Crystal  Space group  Case  Functional  Remark  Result  observed
chalcopyrite MgSiN2  -  -  MACE-MPA-0 (machine-learned potential)  -  formation enthalpy -1.20 eV atom⁻¹  -
TaZrC2  R-3m  on the lattice of TaNbC2  PBEsol  -  lowest optical phonon frequency at Γ (imaginary shown as negative) 180.7 cm^-1  -
CsCuCl2 (cesium copper chloride)  Cmcm, no. 63  -  r2SCAN  doubtful  hole effective mass (harmonic mean over directions) 2.571 m_e  -
ScPb2TaO6 (scandium lead tantalum oxide)  Pmm2, no. 25  under uniaxial strain of -3% in the [100] direction  r2SCAN  -  CBM effective mass 0.35 m_e  -
BaSnO3 (barium tin oxide)  Pm-3m, no. 221  at the lattice parameters of BaPbO3  MACE-MPA-0 (machine-learned potential)  -  isotropic shear modulus μ (Hill approximation) 58.54 GPa; Hill-averaged Young's modulus 134.6 GPa; C11 127.2 GPa; C12 32.58 GPa; C44 67.52 GPa; ν_VRH 0.150  unstrained BaSnO3 (Pm-3m): shear modulus 99.9 GPa (polycrystal, 95% dense, ultrasonic pulse-echo), Young's modulus 244 GPa (powder, ultrasonic pulse-echo), Poisson's ratio 0.221 (polycrystal, 95% dense, ultrasonic pulse-echo)
Pb2HfTiO6 (lead hafnium titanium oxide)  P4mm, no. 99  -  PBEsol  -  average volume per atom 13.4 Å3/atom  -
Mg4Zn3O7 (magnesium zinc oxide)  R-3m, no. 166  -  r2SCAN  -  CBM effective mass 0.39 m_e  -
MoS2 (molybdenum sulfide)  -  2D slab, at the lattice parameters of MoSe2  HSE06  -  calculated direct gap Eg,dir 1.804 eV  -
wurtzite GaP  P63mc  -  PBE  without LO-TO splitting  ω_max(Γ) 354 cm^-1  GaP (zincblende, F-43m): highest zone-centre phonon 365 cm⁻¹ (quoted experimental phonon frequency)
Pb2TiZrO6 (lead titanium zirconium oxide)  P4/mmm, no. 123  -  AM05  doubtful  CBM effective mass 0.73 m_e  -
ZrSiC2  P3m1  -1% biaxial strain in the (0001) plane  PBEsol  -  average volume per atom 12.9 Å3/atom  -
LaSi (lanthanum silicide)  Cmcm, no. 63  -  r2SCAN  -  formation enthalpy -0.80 eV atom⁻¹  LaSi (Pnma): formation enthalpy -130 kJ/mol (298 K)